With HSEsol, we obtain for the (100) ZnAgPO4 surface (space group I-4) (7.7 Å film) a theoretical smallest valence-to-conduction band gap at the same k-point of 3.847 eV.
Calculations on Mn3CuO4 (space group Fmmm) with rMS-RPBEl yield a net magnetization of 1.27 μB per atom.
Calculations on Cr2MoW3 (space group P4/mmm) with PBEsol yield a density of electronic states g(E) within roughly 0.2 eV on either side of the Fermi level of 0.569 states/eV per atom, a G_VRH of 133.6 GPa, an isotropic Young's modulus in the Voigt–Reuss–Hill (VRH) scheme of 348.9 GPa, a second-order elastic constant C11 of 521.6 GPa, a second-order elastic constant C12 of 173.6 GPa and a second-order elastic constant C13 of 195.6 GPa.
With PBEsol, we obtain for Mo substituting for Ti in Ti2CrZn (space group P4/mmm) (1 in 16) a density of electronic states g(E) within roughly 0.4 eV on either side of the Fermi level of 0.967 states/eV per atom.
Calculations on BiTe2 (space group C2/m) with HISS yield a theoretical smallest valence-to-conduction band gap at the same k-point of 0.890 eV and a m_h* (harmonic average over directions) of 0.172 m0.
With HSE06, we obtain for the (110) Al5Fe3 surface (space group P4/mmm) (4.1 Å film) (remark: doubtful) a WF of 4.44 eV.
With PBEsol, we obtain for a two-dimensional structure of ReNb3Se8 a WF of 5.33 eV.
With r2SCAN, we obtain for the neutral antimony vacancy (VSb) (next to 4 In) in Al2InAs2Sb (space group P3m1) (48-atom cell, from the pure elements) (remark: doubtful) a formation enthalpy of 0.86 eV.
With PBEsol, we obtain for the (010) AlGa3Sc2N6 surface (space group Cmmm) (12.8 Å film) an electron affinity χ of 3.38 eV.
With r2SCAN, we obtain for P substituting for O (site 3 of 4) in LiHZnCO4 (space group Pmn21) (1 in 16) a net spin magnetic moment per cell of 1 μB and a largest local spin magnetic moment μ_spin of 0.264 μB.
With PET-OMat-S (machine-learned potential), we obtain for arsenic at the silicon position (AsSi) in Co3Si (space group P63/mmc) (1 in 6) a ΔE_sub of 1.17 eV.
With HSE06, we obtain for WMoRb2Br12 (space group R-3m) a net magnetization of 0.12 μB per atom.
With HSE06, we obtain for the (100) Ga5PSb4 surface (space group Imm2) (8.5 Å film) an average nearest-neighbour interatomic distance of 2.527 Å, a film thickness t from the outermost nuclear positions of 7.110 Å and a closest atom–atom distance of 2.330 Å.
Calculations on PtZrGe (space group Pnma) with PBEsol yield an atomic volume of 16.8 A^3/atom. In experiments on PtZrGe (Pnma), the volume is 16.91 Å³/atom (295 K, diffraction).
With r2SCAN, we obtain for Al3InAs4 (space group P-4m2) a lattice parameter a of 4.087 Å and a lattice constant c of 23.16 Å.
With MEAM (force field), we obtain for Mn3Co (space group P4/mmm) (remark: without LO-TO splitting) a highest Γ-point phonon frequency of 212 cm-1.